Calculated properties

revPBE+D3 gives dolomite calcium magnesium dicarbonate [R3̄, rhombohedral] a static relative permittivity of 8. Measurements on it find a static permittivity of 6.8 (dolomite, at GHz frequency). HSE06+D3 predicts that cadmium dichloride [R3̄m, rhombohedral] has a theoretical band gap of 4.9 eV. In experiments on CdCl2 (R-3m), the band gap is 6.4 eV (single crystal, near-normal-incidence reflectance). BLYP predicts that tetragonal AuCsI₃ perovskite [I4/mmm, tetragonal] has a formation energy per atom of -0.8 eV per atom. MS2 predicts that spinel zinc cobaltite has a formation energy per atom of -1.6 eV per atom. AM05 predicts that zinc-blende gallium mononitride [F4̄3m, cubic] has a volume of 11 Å3/atom. In the lab, GaN (P63mc) shows a volume of 11.52 Å³/atom (diffraction). r²SCAN+rVV10 gives C15 V₂Ta [Fd3̄m, cubic] an isotropic modulus of rigidity of 33.3 GPa, an isotropic modulus of elasticity E of 95.0 GPa, a Poisson's ratio (polycrystalline average) of 0.426, an elastic tensor component C11 of 274 GPa, an elastic tensor component C12 of 182 GPa and an elastic tensor component C13 of 182 GPa. Experiment gives it a shear modulus of 47.8 GPa (10 K, resonant ultrasound spectroscopy) and a Poisson's ratio of 0.375 (300 K, resonant ultrasound spectroscopy). Experiment gives V2Ta (alloy, Im-3m) a Young's modulus of 143.8 GPa (295 K, resonant ultrasound spectroscopy). r²SCAN+rVV10 gives triiron aluminide [Fm3̄m, cubic] an a-axis length of 5.767 Å. When it is measured, a = 5.792 Å (BiF3 type (D03)). BLYP gives V₂GeC MAX phase a formation energy per atom of -0.4 eV per atom. LC-ωPBE predicts that barium manganese arsenide [I4/mmm, tetragonal] (with r2SCAN cell and atomic positions) has a theoretical band gap of 5.0 eV. As measured, BaMn2As2 (I4/mmm) has a band gap of 0.86 eV (single crystal, infrared transmission). HSEsol predicts that FePS3 [C2/m] has a volume of 20 Å3/atom. When it is measured, the volume is 19.57 Å³/atom (diffraction). B3LYP predicts that SnMgSrSe₄ [Fdd2, orthorhombic] has an a-axis length of 22.470 Å, a lattice parameter b of 22.605 Å and a c-axis length of 13.672 Å. In experiments on it, a = 21.76, b = 21.858, c = 13.406 Å (293 K, diffraction, on the paper's own axes). DFT-r2SCAN predicts that K3Cu3Th2S7 [Cmcm] has an E_coh of 4.65 eV per atom. DFT-r2SCAN gives Nb₄GaS₈ [F4̄3m, cubic] a net spin moment of 0.0 μ_B/atom. BEEF-vdW gives CdI2-type germanium(II) iodide [P3̄m1, trigonal] a volume of 41 Å3/atom. In experiments on GeI2 (P-6m2), the volume is 32.94 Å³/atom (diffraction). optB88-vdW gives rock-salt tin monotelluride a theoretical band gap of 0.1 eV. Experiment gives it a band gap of 0.18 eV (NaCl type, 300 K). PBE+D3 gives double perovskite NbInCa₂O₆ a volume of 13 Å3/atom. Experiment gives it a volume of 12.52 Å³/atom (diffraction). B3LYP predicts that orthoferrite YbFeO3 [Pnma] has a volume of 11 Å3/atom. In the lab, it shows a volume of 11.01 Å³/atom (diffraction). SCAN gives K2Si2O5 [Cc] an a-axis length of 16.341 Å, a lattice parameter b of 11.231 Å, a c-axis length of 9.917 Å and a β of 116.10 degrees. DFT-HSE06 predicts that rock-salt potassium iodide has a volume of 46 Å3/atom. In experiments on KI (Fm-3m), the volume is 43.78 Å³/atom (diffraction). r²SCANh predicts that Ag₂GeS₃ [Cmc2₁, orthorhombic] has a volume of 22 Å3/atom. Experiment gives it a volume of 22.06 Å³/atom (diffraction). DFT-HSE06 gives rock-salt lanthanum mononitride [Fm3̄m, cubic] a volume of 18 Å3/atom. Experiment gives LaN (Fm-3m) a volume of 18.30 Å³/atom (diffraction). PBE0 predicts that Dy2S3 [Pnma] has a volume of 21 Å3/atom. In the lab, it shows a volume of 21.40 Å³/atom (diffraction). r²SCAN+D3 gives barium copper sulfide fluoride [P4/nmm, tetragonal] a formation energy per atom of -2.3 eV per atom. B3LYP gives bixbyite indium sesquioxide a formation energy per atom of -1.7 eV per atom. Measurements on it find a formation enthalpy of -925.8 kJ/mol (298 K, Kubaschewski thermochemical tables).